{"formula": "hexagonal Cu4PtBa", "sg": "P-6m2", "xc": "hybrid DFT (HSE06)", "average volume per atom [Å³/atom]": 17.7}
{"formula": "trigonal ordered Al0.25Ga0.75P", "sg": "P3m1", "xc": "DFT (r2SCAN)", "average volume per atom [Å³/atom]": 20.3}
{"formula": "monoclinic Cd2MgAsClI2", "sg": "Pm", "xc": "DFT (r2SCAN)", "average volume per atom [Å³/atom]": 34.8}
{"formula": "zinc blende cadmium selenide", "case": "under uniaxial strain of -3% in the [110] direction", "xc": "PBE0", "average volume per atom [Å³/atom]": 28.6, "measured": "unstrained CdSe (P63mc): volume 28.05 Å³/atom (diffraction)"}
{"formula": "trigonal ordered Sn0.125Si0.375Ge0.5", "sg": "P3m1", "case": "under 1.5 GPa pressure", "xc": "GFN1-xTB (tight binding)", "average volume per atom [Å³/atom]": 23.8}
{"formula": "orthorhombic Al2InNAs2", "sg": "Immm", "xc": "hybrid DFT (HSE06)", "average volume per atom [Å³/atom]": 15.8}
{"formula": "cubic GaZr3", "sg": "Pm-3m", "xc": "hybrid DFT (HSE06)", "average volume per atom [Å³/atom]": 20.5}
{"formula": "Lu2C3N6", "sg": "R-3c", "xc": "DFT (r2SCAN)", "average volume per atom [Å³/atom]": 15.2, "measured": "volume 15.13 Å³/atom (293 K, diffraction)"}
{"formula": "YAu2Si2", "sg": "I4/mmm", "xc": "DFT (r2SCAN)", "average volume per atom [Å³/atom]": 18.4}
{"formula": "cubic ZnK2MgH6", "sg": "Fm-3m", "xc": "DFT (r2SCAN)", "average volume per atom [Å³/atom]": 11.9}
{"formula": "orthorhombic Zn2SrO3", "sg": "Immm", "xc": "rigid-ion Morse (force field)", "average volume per atom [Å³/atom]": 12.1}
{"formula": "monoclinic SrOBr", "sg": "C2/m", "case": "under 3 GPa pressure", "xc": "HSE06+D3", "average volume per atom [Å³/atom]": 21.6}
{"formula": "tetragonal PdCoZr4", "sg": "P4/mmm", "xc": "EAM (force field)", "average volume per atom [Å³/atom]": 19.6}
{"formula": "orthorhombic Ag4HfMg", "sg": "Cmmm", "xc": "DFT-PBEsol", "average volume per atom [Å³/atom]": 17.5}
{"formula": "monoclinic Ga3AlGeAs2Se", "sg": "Cm", "xc": "hybrid DFT (HSE06)", "average volume per atom [Å³/atom]": 23.5}
{"formula": "Na2LaBiTe4", "sg": "P2/m", "xc": "DFT (r2SCAN)", "average volume per atom [Å³/atom]": 34.0}